DFT results

## orthorhombic In7NP6 (Imm2), neutral indium vacancy defect (site 4 of 4), 28 atoms per supercell, pure elements as reference
r²SCAN results
defect formation enthalpy ΔHf: 4.24 eV

## tetragonal Ca2PtPd (P4/mmm), silver dopant on a palladium site, substituted fraction x = 1/8
r²SCAN results
D(E) averaged from about 0.4 eV below to about 0.4 eV above EF: 0.258 states/eV per atom

## orthorhombic HfPdSi (Pnma), nickel dopant on a palladium site, 12.5% Ni doping
HSE06 results
calculated energy separation between the highest filled and lowest empty states: 0.000 eV

## tetragonal Nb4CoAs (P4/mcc), (101) surface, d_slab = 5.9 Å
r²SCAN results
specific surface energy: 2.18 J/m²

## V5Cr (Cmmm), neutral V-on-Cr antisite, 24-atom cell
r²SCAN results
mean outward relaxation of the nearest neighbours around the defect: 0.037 angstrom
maximum change in position of a host atom: 0.038 angstrom

## tetragonal MnRuSe2 (P-4m2), nanosheet, 1 monolayer
PBEsol+DMFT results
highest long-lived on-site d-electron moment in the paramagnetic (PM) phase: 2.773 μB
largest unscreened (instantaneous) d-shell local moment: 3.206 μB

## rhombohedral BeZn3Se4 (R3m), (11-20) surface, d_slab = 5.8 Å
HSE06 results
ionization energy: 6.38 eV

## tetragonal Mn2Ga5 (P4/mbm)
LDA results
D(E) averaged from about 0.4 eV below to about 0.4 eV above EF: 0.476 states/eV per atom
near-EF spin polarization: -20.05 %
highest spin moment of any atom: 2.006 μB
lab value: ordered moment = 1.777 μB (for Mn, neutron diffraction)

## trigonal HfTiSSe3 (P3m1), arsenic dopant on a selenium site (site 6 of 6), substituted fraction x = 1/18
mBEEF results
D(E) averaged from about 0.4 eV below to about 0.4 eV above EF: 0.279 states/eV per atom

## Zr2Ir2Al3Ga (Cm)
GGA-PBEsol results
volume: 16.7 Å3/atom

## orthorhombic CsPdCl3 (Ibam), copper dopant on a palladium site, substituted fraction x = 1/8
GGA-PBEsol results
total magnetic moment per cell: 1 μB
highest spin moment of any atom: 0.481 μB

## Ca4N2ClI (R-3m), As substituting for N, 1 in 8
MACE-MPA-0 (machine-learned potential) results
substitution energy: 0.62 eV